{"formula": "ordered Ge₀.₂₅Si₀.₇₅", "sg": "P2/m", "case": "+1% uniaxial strain along [100]", "expt.": "Ge0.25Si0.75 (diamond-type random alloy, Fd-3m): highest zone-centre phonon = 502 cm⁻¹ (film, 300 K, Raman scattering)", "xc": "PET-OMAD-S (machine-learned potential)", "remark": "without LO-TO splitting", "top zone-centre optical mode [cm^-1]": 485}
{"formula": "ordered In₀.₇₅Ga₀.₂₅P", "sg": "P4̄3m", "case": "-3.6% uniaxial strain along [110]", "xc": "PBEsol", "remark": "without LO-TO splitting", "top zone-centre optical mode [cm^-1]": 339}
{"formula": "In₂Cu", "sg": "Fm3̄m", "case": "+0.8% uniaxial strain along [001]", "xc": "PBEsol", "remark": "without LO-TO splitting", "top zone-centre optical mode [cm^-1]": 159}
{"formula": "Sr₂ZrPbO₆", "sg": "Pmm2", "xc": "SevenNet-0+D3(BJ) (machine-learned potential)", "remark": "without LO-TO splitting", "top zone-centre optical mode [cm^-1]": 725}
{"formula": "YAlO₃", "sg": "R32", "case": "-2% uniaxial strain along [0001]", "xc": "PBEsol", "remark": "without LO-TO splitting", "top zone-centre optical mode [cm^-1]": 703}
{"formula": "ZrSnS₄", "case": "two-dimensional (2D) nanosheet, +1.6% uniaxial strain in its plane, at right angles to a shortest lattice vector", "xc": "rev-vdW-DF2", "remark": "without LO-TO splitting", "top zone-centre optical mode [cm^-1]": 335}
{"formula": "ordered Ge₀.₈₇₅Si₀.₁₂₅", "sg": "Amm2", "case": "+2.25% shear strain between [001] and [100]", "xc": "GFN1-xTB (tight binding)", "remark": "without LO-TO splitting", "top zone-centre optical mode [cm^-1]": 314}
{"formula": "NiCd₂ZnSe₄", "sg": "Pm", "xc": "MACE-MPA-0 (machine-learned potential)", "remark": "without LO-TO splitting", "top zone-centre optical mode [cm^-1]": 201}